Simulation summary

Formula; Space group; Case; experiment; Functional; Result
RuCo2Si6; P-3m1; -; -; PBEsol; "lattice parameter a 3.775 Å; lattice parameter c 9.647 Å; density ρ 5.405 g/cm3; average nearest-neighbor distance 2.288 Å; shortest Ru nearest-neighbour distance 2.424 Å; first-shell Ru bond distance (max.) 2.517 Å"
BaBrI; F-43m, No. 216; at p = 8 GPa; BaBrI (Pnma) at ambient pressure: optical gap 5.35 eV (exciton peak in VUV luminescence excitation spectrum); HSE06; calculated E_g 5.04 eV
AsNbPTa; Imm2, No. 44; -3.6% equibiaxial strain in (010), other strain components zero; -; LDA; "density of electronic states g(E) within roughly 0.2 eV on either side of the Fermi level 0.150 states/eV per atom; ⟨v_F⟩ 3.830 10⁵ m/s"
BeCdSeTe; P3m1, No. 156; -; -; PBE; m_h* (harmonic average over directions) 0.230 m_0
LaNi2Si; R-3m, No. 166; -; -; r2SCAN; "density of electronic states g(E) within roughly 0.2 eV on either side of the Fermi level 0.612 states/eV per atom; ⟨v_F⟩ 4.563 10⁵ m/s"
MoW; Cmmm, No. 65; -; -; PBE; "lattice parameter a 3.170 Å; b 4.492 Å; lattice parameter c 4.492 Å; density ρ 14.52 g/cm3; average nearest-neighbor distance 2.749 Å"
Cl6Cs2Ru; Fm-3m, No. 225; +1.5% [001] uniaxial strain, lateral dimensions fixed; -; PBEsol; "average nearest-neighbor distance 2.602 Å; shortest Cs nearest-neighbour distance 3.575 Å; first-shell Cs bond distance (max.) 3.599 Å"
AgAl2Cu; P4mm, No. 99; +3% [100] uniaxial strain; -; r2SCAN; density of electronic states g(E) within roughly 0.2 eV on either side of the Fermi level 0.339 states/eV per atom